formula & symmetry & case & method & cell volume per atom [Å³/atom] & measured \\
\hline
hexagonal Ni$_{2}$Ge (dinickel germanide) & P6$_{3}$/mmc, no. 194 & - & LDA & 11 & - \\
monoclinic Pt$_{4}$GeSi$_{3}$ & P2$_{1}$, no. 4 & - & r2SCAN & 15 & - \\
trigonal Au$_{2}$In$_{6}$Sn & P$\bar{3}$m1, no. 164 & P3m1 ordered phase, 33% dissimilar pairs & PBEsol & 25 & - \\
tetragonal In$_{2}$AsSb & P$\bar{4}$m2, no. 115 & - & PBEsol & 25 & - \\
orthorhombic InGa$_{2}$P$_{3}$ & Cmc2$_{1}$, no. 36 & ε_[100] = +1%, uniaxial & PBE & 23 & - \\
rhombohedral Sn$_{3}$Si$_{4}$C$_{3}$Ge$_{4}$ & R3m, no. 160 & - & r2SCAN+rVV10 & 18 & - \\
cubic barium zirconium oxide & Pm$\bar{3}$m, no. 221 & biaxial ε$_{∥}$ = +1%, (110) plane & rigid-ion Morse (force field) & 15 & unstrained BaZrO3 (Pm-3m): volume = 14.73 Å³/atom (diffraction) \\
hexagonal SiSn & P6$_{3}$mc, no. 186 & 8 GPa & CHGNet 0.3.0 (machine-learned potential) & 25 & - \\
orthorhombic Ga$_{5}$AlSb$_{6}$ & C222, no. 21 & biaxial ε$_{∥}$ = -3%, (001) plane & PET-MAD-S 1.6 (machine-learned potential) & 28 & - \\
Pb3Sn2Se2Te3 & I4mm & +1.5% uniaxial strain along [110] & PBE & 33 & - \\
tetragonal PbGe$_{4}$ & I$\bar{4}$m2, no. 119 & biaxial ε$_{∥}$ = +1.2%, (001) plane & optB88-vdW & 29 & - \\
delafossite CuAlO2 & R-3m & -1.6% biaxial strain in the (0001) plane & WC & 10 & unstrained CuAlO2 (R-3m): volume = 10.04 Å³/atom (diffraction) \\